crystal; symmetry; measured; functional; result
LaCuAl3; #107; -; DFT-r2SCAN; "electron-phonon coupling parameter λep 0.24; percentage of the electron-phonon coupling constant λ from the three lowest branches 31 %; superconducting critical temperature Tc 0.00 K; anisotropic superconducting transition temperature 0.00 K; electronic specific heat coefficient γ including electron-phonon enhancement 4.1 mJ/(K² mol of formula units); sum of the spin-up and spin-down DOS at the Fermi energy 0.28 per eV per atom"
CaNi4As3; #123; -; DFT-r2SCAN; "electron-phonon coupling parameter λep 0.56; percentage of the electron-phonon coupling constant λ from the three lowest branches 40 %; superconducting critical temperature Tc 1.5 K; anisotropic superconducting transition temperature 1.7 K; McMillan superconducting critical temperature 1.7 K; Allen-Dynes superconducting critical temperature 1.8 K"
Y2Ga2Te; R-3m; -; PBEsol+SOC; "electron-phonon coupling parameter λep 0.17; percentage of the electron-phonon coupling constant λ from the three lowest branches 20 %; superconducting critical temperature Tc 0.00 K; anisotropic superconducting transition temperature 0.00 K; electronic specific heat coefficient γ including electron-phonon enhancement 2.8 mJ/(K² mol of formula units); sum of the spin-up and spin-down DOS at the Fermi energy 0.21 per eV per atom"
TiGe; #62; -; DFT-r2SCAN; "electron-phonon coupling parameter λep 0.11; percentage of the electron-phonon coupling constant λ from the three lowest branches 15 %; superconducting critical temperature Tc 0.00 K; anisotropic superconducting transition temperature 0.00 K; electronic specific heat coefficient γ including electron-phonon enhancement 0.96 mJ/(K² mol of formula units); sum of the spin-up and spin-down DOS at the Fermi energy 0.18 per eV per atom"
Ti3ZnC; #221; -; DFT-r2SCAN; "electron-phonon coupling parameter λep 0.31; percentage of the electron-phonon coupling constant λ from the three lowest branches 21 %; superconducting critical temperature Tc 0.00 K; anisotropic superconducting transition temperature 0.00 K; electronic specific heat coefficient γ including electron-phonon enhancement 9.0 mJ/(K² mol of formula units); sum of the spin-up and spin-down DOS at the Fermi energy 0.58 per eV per atom"
Cu7Al; #225; -; DFT-r2SCAN; "electron-phonon coupling parameter λep 0.18; percentage of the electron-phonon coupling constant λ from the three lowest branches 22 %; superconducting critical temperature Tc 0.00 K; anisotropic superconducting transition temperature 0.00 K; electronic specific heat coefficient γ including electron-phonon enhancement 6.1 mJ/(K² mol of formula units); sum of the spin-up and spin-down DOS at the Fermi energy 0.27 per eV per atom"
Ir4SiP; #123; -; PBEsol+SOC; "electron-phonon coupling parameter λep 0.40; percentage of the electron-phonon coupling constant λ from the three lowest branches 27 %; superconducting critical temperature Tc 0.32 K; anisotropic superconducting transition temperature 0.44 K; McMillan superconducting critical temperature 0.38 K; Allen-Dynes superconducting critical temperature 0.39 K"
Sc4GeTe3; #65; -; PBEsol+SOC; "electron-phonon coupling parameter λep 0.28; percentage of the electron-phonon coupling constant λ from the three lowest branches 18 %; superconducting critical temperature Tc 0.00 K; anisotropic superconducting transition temperature 0.00 K; electronic specific heat coefficient γ including electron-phonon enhancement 12 mJ/(K² mol of formula units); sum of the spin-up and spin-down DOS at the Fermi energy 0.49 per eV per atom"
CaRh2B2; #70; -; DFT-r2SCAN; "electron-phonon coupling parameter λep 0.22; percentage of the electron-phonon coupling constant λ from the three lowest branches 20 %; superconducting critical temperature Tc 0.00 K; anisotropic superconducting transition temperature 0.00 K; electronic specific heat coefficient γ including electron-phonon enhancement 2.2 mJ/(K² mol of formula units); sum of the spin-up and spin-down DOS at the Fermi energy 0.15 per eV per atom"
HfRh3Zn2; #164; -; DFT-r2SCAN; "electron-phonon coupling parameter λep 0.14; percentage of the electron-phonon coupling constant λ from the three lowest branches 30 %; superconducting critical temperature Tc 0.00 K; anisotropic superconducting transition temperature 0.00 K; electronic specific heat coefficient γ including electron-phonon enhancement 4.9 mJ/(K² mol of formula units); sum of the spin-up and spin-down DOS at the Fermi energy 0.30 per eV per atom"
SrNiGe2; #63; -; DFT-r2SCAN; "electron-phonon coupling parameter λep 0.47; percentage of the electron-phonon coupling constant λ from the three lowest branches 26 %; superconducting critical temperature Tc 0.75 K; anisotropic superconducting transition temperature 1.0 K; McMillan superconducting critical temperature 0.85 K; Allen-Dynes superconducting critical temperature 0.87 K"
Ca4PtZn3; Pmm2; -; PBEsol+SOC; "electron-phonon coupling parameter λep 0.38; percentage of the electron-phonon coupling constant λ from the three lowest branches 27 %; superconducting critical temperature Tc 0.11 K; anisotropic superconducting transition temperature 0.15 K; McMillan superconducting critical temperature 0.14 K; Allen-Dynes superconducting critical temperature 0.14 K"
CaAu4Cd2; I4/mmm; -; PBEsol+SOC; "electron-phonon coupling parameter λep 0.29; percentage of the electron-phonon coupling constant λ from the three lowest branches 27 %; superconducting critical temperature Tc 0.00 K; anisotropic superconducting transition temperature 0.00 K; electronic specific heat coefficient γ including electron-phonon enhancement 6.6 mJ/(K² mol of formula units); sum of the spin-up and spin-down DOS at the Fermi energy 0.31 per eV per atom"
NdIrGe; #62; -; DFT-r2SCAN; "electron-phonon coupling parameter λep 0.63; percentage of the electron-phonon coupling constant λ from the three lowest branches 23 %; SC transition temperature with 4f magnetism ignored 2.0 K; superconducting transition temperature from an anisotropic calculation without 4f moments 2.1 K; superconducting transition temperature from the McMillan equation without 4f moments 2.2 K; Allen–Dynes Tc neglecting 4f magnetic moments 2.3 K"
C15 YFe2; #227; -; DFT-PBEsol; "λep (minority spin) 0.32; transport e-ph coupling strength of minority-spin electrons 0.32"
NbH; Cccm; -; DFT-r2SCAN; "electron-phonon coupling parameter λep 0.30; percentage of the electron-phonon coupling constant λ from the three lowest branches 56 %; superconducting critical temperature Tc 0.00 K; anisotropic superconducting transition temperature 0.00 K; electronic specific heat coefficient γ including electron-phonon enhancement 1.5 mJ/(K² mol of formula units); sum of the spin-up and spin-down DOS at the Fermi energy 0.25 per eV per atom"
Mn5Ga2Si; #139; -; DFT-PBEsol; "λep (minority spin) 0.44; transport e-ph coupling strength of minority-spin electrons 0.47"
Ta4WMo; P4/mmm; -; DFT-r2SCAN; "electron-phonon coupling parameter λep 0.70; percentage of the electron-phonon coupling constant λ from the three lowest branches 36 %; superconducting critical temperature Tc 3.3 K; anisotropic superconducting transition temperature 3.7 K; McMillan superconducting critical temperature 3.7 K; Allen-Dynes superconducting critical temperature 3.8 K"
C40 HfSn2; -; -; DFT-r2SCAN; "electron-phonon coupling parameter λep 0.36; percentage of the electron-phonon coupling constant λ from the three lowest branches 19 %; superconducting critical temperature Tc 0.00 K; anisotropic superconducting transition temperature 0.00 K; electronic specific heat coefficient γ including electron-phonon enhancement 3.7 mJ/(K² mol of formula units); sum of the spin-up and spin-down DOS at the Fermi energy 0.38 per eV per atom"
RhGa4Al; I4/mcm; -; DFT-r2SCAN; "electron-phonon coupling parameter λep 0.84; percentage of the electron-phonon coupling constant λ from the three lowest branches 20 %; superconducting critical temperature Tc 6.2 K; anisotropic superconducting transition temperature 6.3 K; McMillan superconducting critical temperature 6.5 K; Allen-Dynes superconducting critical temperature 6.8 K"
LaPdSb2; #129; -; DFT-r2SCAN; "electron-phonon coupling parameter λep 1.58; percentage of the electron-phonon coupling constant λ from the three lowest branches 63 %; superconducting critical temperature Tc 6.8 K; anisotropic superconducting transition temperature 7.1 K; McMillan superconducting critical temperature 6.4 K; Allen-Dynes superconducting critical temperature 7.3 K"
Ba2Bi3; #71; superconducting temperature = 4.4 K; PBEsol+SOC; "electron-phonon coupling parameter λep 0.66; percentage of the electron-phonon coupling constant λ from the three lowest branches 37 %; superconducting critical temperature Tc 1.3 K; anisotropic superconducting transition temperature 1.5 K; McMillan superconducting critical temperature 1.5 K; Allen-Dynes superconducting critical temperature 1.5 K"
Fe15Co; Pm-3m; -; DFT-PBEsol; "λep (minority spin) 0.26; transport e-ph coupling strength of minority-spin electrons 0.28"
ScRu6P4; #187; -; DFT-r2SCAN; "electron-phonon coupling parameter λep 0.45; percentage of the electron-phonon coupling constant λ from the three lowest branches 28 %; superconducting critical temperature Tc 0.80 K; anisotropic superconducting transition temperature 1.2 K; McMillan superconducting critical temperature 0.95 K; Allen-Dynes superconducting critical temperature 0.97 K"
Heusler YAg2In; -; -; DFT-r2SCAN; "electron-phonon coupling parameter λep 0.39; percentage of the electron-phonon coupling constant λ from the three lowest branches 56 %; superconducting critical temperature Tc 0.12 K; anisotropic superconducting transition temperature 0.13 K; McMillan superconducting critical temperature 0.14 K; Allen-Dynes superconducting critical temperature 0.14 K"
ScPtIn; #189; -; DFT-r2SCAN; "electron-phonon coupling parameter λep 0.69; percentage of the electron-phonon coupling constant λ from the three lowest branches 29 %; superconducting critical temperature Tc 3.0 K; anisotropic superconducting transition temperature 3.7 K; McMillan superconducting critical temperature 3.4 K; Allen-Dynes superconducting critical temperature 3.5 K"
ScSn2; I41/amd; -; PBEsol+SOC; "electron-phonon coupling parameter λep 0.40; percentage of the electron-phonon coupling constant λ from the three lowest branches 13 %; superconducting critical temperature Tc 0.25 K; anisotropic superconducting transition temperature 0.27 K; McMillan superconducting critical temperature 0.30 K; Allen-Dynes superconducting critical temperature 0.30 K"
NiGe2; #225; -; DFT-r2SCAN; "electron-phonon coupling parameter λep 0.40; percentage of the electron-phonon coupling constant λ from the three lowest branches 57 %; superconducting critical temperature Tc 0.24 K; anisotropic superconducting transition temperature 0.40 K; McMillan superconducting critical temperature 0.28 K; Allen-Dynes superconducting critical temperature 0.29 K"
Rh2FeAl; #225; -; DFT-PBEsol; "λep (minority spin) 0.96; transport e-ph coupling strength of minority-spin electrons 1.02"
LiLaGe2; #62; -; DFT-r2SCAN; "electron-phonon coupling parameter λep 0.29; percentage of the electron-phonon coupling constant λ from the three lowest branches 8 %; superconducting critical temperature Tc 0.00 K; anisotropic superconducting transition temperature 0.00 K; electronic specific heat coefficient γ including electron-phonon enhancement 2.8 mJ/(K² mol of formula units); sum of the spin-up and spin-down DOS at the Fermi energy 0.23 per eV per atom"
LaZnGa6; P4/mmm; -; DFT-r2SCAN; "electron-phonon coupling parameter λep 0.50; percentage of the electron-phonon coupling constant λ from the three lowest branches 28 %; superconducting critical temperature Tc 0.71 K; anisotropic superconducting transition temperature 0.76 K; McMillan superconducting critical temperature 0.84 K; Allen-Dynes superconducting critical temperature 0.85 K"
PdP3; #204; -; DFT-r2SCAN; "electron-phonon coupling parameter λep 0.65; percentage of the electron-phonon coupling constant λ from the three lowest branches 7 %; superconducting critical temperature Tc 6.3 K; anisotropic superconducting transition temperature 7.7 K; McMillan superconducting critical temperature 7.1 K; Allen-Dynes superconducting critical temperature 7.3 K"